Ti8CuAgZn2 [I4/mmm, tetragonal]
functional: hybrid DFT (HSE06)
mean density of states in a window of roughly ±0.4 eV centred on E_F: 0.473 states/eV per atom

Cd2Mg3ZnS6 [Cm, monoclinic]
functional: DFT-PBEsol
average high-frequency dielectric constant: 5.074
long-wavelength refractive index n_∞ averaged over polarisation directions: 2.252

scheelite-type AgTcO4
functional: DFT-PBEsol
remark: doubtful: the pseudopotential, basis or grid may have caused an error
average nearest-neighbor distance ⟨d_NN⟩: 1.844 Å
lattice constant a: 5.258 Å
mean bond length between the Tc site and its 4 nearest neighbours: 1.726 Å
lab value: a = 5.303, c = 11.81 Å (100 K, diffraction)

Pb2CdI6 [P-31m]
functional: HSE06+D3
lattice constant a: 7.827 Å
length of lattice vector c: 7.145 Å
density: 5.643 g/cc
average nearest-neighbor distance ⟨d_NN⟩: 3.071 Å

NaInGa2S4 [I4/m, tetragonal]
functional: r²SCAN+rVV10
atomic volume: 23.0 Å³/atom

Hf2CN4 [P-3m1, trigonal]
functional: QSGW
calculated minimum vertical band gap: 4.427 eV

Zn5HgO6 [C2/m]
functional: hybrid DFT (HSE06)
remark: doubtful: the cell is unstable against strain in DFT
B_0: 171 GPa

anti-CdI2-type Ti2O
functional: N12
mean density of states in a window of roughly ±0.2 eV centred on E_F: 0.390 states/eV per atom
Fermi-surface average of v_F: 3.518 10⁵ m/s

FeBe3 [P4/mmm, tetragonal]
functional: DFT-PBEsol
remark: not the ground state
enthalpy of formation: -0.19 eV/atom

Sn3ZnO4 [Pm]
functional: DD-r²SCANH
calculated band gap: 2.21 eV

Ag2CuAl [Imm2, orthorhombic]
functional: WC
mean density of states in a window of roughly ±0.2 eV centred on E_F: 0.277 states/eV per atom
Fermi-surface average of v_F: 10.51 10⁵ m/s

Ir5Pt [Cmmm, orthorhombic], +1% biaxial strain in the (001) plane
functional: hybrid DFT (HSE06)
lowest zone-centre optic mode frequency (negative when imaginary): 103.2 cm-1

Ca2FeCo3Si4 [C222]
functional: DFT (r2SCAN)
density: 4.745 g/cc
average nearest-neighbor distance ⟨d_NN⟩: 2.403 Å
lattice constant a: 5.507 Å
b-axis length: 9.813 Å
length of lattice vector c: 5.507 Å
avg. distance from Fe to its 4 NNs: 2.235 Å

LuTi2TaO8 [I-4m2, tetragonal]
functional: r²SCAN+D3(BJ)-ATM
remark: doubtful: it includes the strain energy of another functional's geometry
enthalpy of formation: -3.30 eV/atom

V5Co [P2/m]
functional: hybrid DFT (HSE06)
mean density of states in a window of roughly ±0.4 eV centred on E_F: 0.641 states/eV per atom

V3Zn [P4/mmm, tetragonal]
functional: r²SCAN+SOC
enthalpy of formation: -0.02 eV/atom

FeIrNi [I4mm]
functional: PBEsol+DMFT
largest persistent d-electron local moment in the paramagnet: 1.590 μB
largest instantaneous d-shell magnetic moment: 2.302 μB
quasiparticle mass enhancement 1/Z: 2.621

BaPdInSn2 [I4mm, tetragonal]
functional: hybrid DFT (HSE06)
calculated band gap: 0.00 eV

HfTe [I4_1md, tetragonal]
functional: vdW-DF3-opt1
lowest zone-centre optic mode frequency (negative when imaginary): 91.61 cm-1

K2NaRhH6 [P-3m1, trigonal]
functional: DFT (r2SCAN)
average high-frequency dielectric constant: 2.674
long-wavelength refractive index n_∞ averaged over polarisation directions: 1.635
birefringence Δn (n_e − n_o): -0.029

Mo2SSe2Te [Pm, monoclinic], -2% biaxial strain in the (001) plane
functional: r²SCAN+D3(BJ)
lowest zone-centre optic mode frequency (negative when imaginary): 110.5 cm-1

MgS [F-43m]
functional: hybrid DFT (HSE06)
calculated band gap: 4.56 eV

TaMo3CN3 [P3m1, trigonal]
functional: optB86b-vdW
mean density of states in a window of roughly ±0.2 eV centred on E_F: 0.586 states/eV per atom

beta-Ag2CdI4 [I-42m, tetragonal], -2.4% biaxial strain in the (100) plane
functional: OFR2
calculated band gap: 1.85 eV